First-principles data

Calculations on SrPSe3 in P2_1/c with LAK yield a theoretical minimum direct band gap of 2.744 eV.
Calculations on ZnGeN2 in P2_1/c (uniaxially strained by +2% along [100], zero transverse strain) with HSE06@PBE yield a theoretical minimum direct band gap of 2.656 eV. As measured, unstrained ZnGeN2 (Pna21) has a band gap of 3.2 eV (powder, diffuse reflectance at room temperature).
With GW (G0W0@PBE), we obtain for SiS2-type BeCl2 a theoretical minimum direct band gap of 9.429 eV.
With HSE06, we obtain for Li2PbGeS4 in I-4 ((001) biaxial strain, ε = -2%) a theoretical minimum direct band gap of 2.539 eV.